Zr5Se5O3 [Cm] was studied in DFT (PBEsol), where its formation energy equals -2.01 eV per atom.
2H-tungsten(IV) selenide was studied in r2SCAN0, where its theoretical widest gap near the Fermi level equals 2.178 eV and its theoretical gap between filled and empty levels equals 2.178 eV. In the lab, WSe2 (P63/mmc) shows a band gap of 1.2 eV (2H).